DFT results

* HfTaS3Se [Pm], ultrathin sheet, layer count 3: rVV10 (remark: doubtful) electron work function 5.3 eV
* MgAg5Ga6 [C2/m], neutral Mg-on-Ag antisite (next to 6 Ag and 6 Ga), 36-atom cell: r²SCAN mean outward relaxation of the nearest neighbours around the defect 0.018 Å, maximum displacement of a host atom from its unrelaxed position 0.063 Å
* TiAgAuGa [P4/nmm]: PBEsol+SOC net magnetization 0.2 μ_B/atom
* LaSn [P2_1/m]: vdW-DF3-opt1 density of states within about 0.4 eV of the Fermi energy 0.796 states/eV per atom
* Y6GaAs2(10-10) [P-62m], 13.6 Å thick film: r2SCAN+SOC (remark: doubtful: it includes the strain energy of another functional's geometry) surface energy 0.7 J/m^2
* MoRh2Cu [I4/mmm], neutral Mo vacancy, relative to the pure elements, supercell of 32 atoms: MACE-MPA-0 (machine-learned potential) E_form 2.5 eV
* Mg2Cd2Se3Te [R3m], (11-20) surface, 10.8 Å film: PBEsol calculated VBM–CBM gap 1.5 eV
* lautite (CuAsS): PBEsol unit-cell parameter a 11.26 Å, b-axis length 3.755 Å, c-axis lattice parameter 5.360 Å, calculated density 4.997 g/cm³, mean nearest-neighbour (NN) spacing 2.262 Å, shortest interatomic contact 2.250 Å; vs expt.: a = 11.356, b = 3.754, c = 5.453 Å (diffraction, on the paper's own axes); CuAsS (lautite, Pna21): density = 4.9 g/cm³ (measured)
* trirutile-type nickel antimonate(1 0 0), 7.0 Å thick film: HSE06 calculated VBM–CBM gap 2.7 eV; vs expt.: NiSb2O6 (tetragonal trirutile, P42/mnm): band gap = 3.2 eV (powder, nanostructure, UV-vis absorption)
* La3Mn2N5(0 1 0) [Immm], 3.7 Å thick film: HSE12s (remark: not the ground state) largest atomic spin magnetic moment 3.296 Bohr magnetons
* Cd4SeSTe2 [Pm]: MACE-MPA-0 (machine-learned potential) polycrystalline shear wave velocity 1.586 km s⁻¹, Debye temperature derived from elastic moduli 166.4 K
* Ca2Rh2Zn [C2/c]: r²SCAN unit-cell parameter a 9.786 Å, b-axis length 5.558 Å, c-axis lattice parameter 7.683 Å, calculated density 5.741 g/cm³, mean nearest-neighbour (NN) spacing 2.691 Å, interaxial angle β in the conventional cell 103.4 degrees
* MgHfPt14 [P4/mmm], neutral Pt vacancy (site 4 of 5), 32-atom cell, from the pure elements: r²SCAN E_form 1.2 eV
* Co2Pt, (001)-oriented slab, about 11 Å thick, with iron in place of the outermost cobalt: PBEsol mean nearest-neighbour (NN) spacing 2.503 Å, out-of-plane distance between the outermost atoms 9.089 Å, nearest-neighbor distance between a substituted site and the rest of the film 2.453 Å
* Cs2SiH2F4(0 1 0) [C2/m], 5.9 Å thick film: PBEsol ionization energy 5.4 eV
* Y6Cu2ZnAg3 [I4mm]: PBEsol E_form -0.3 eV per atom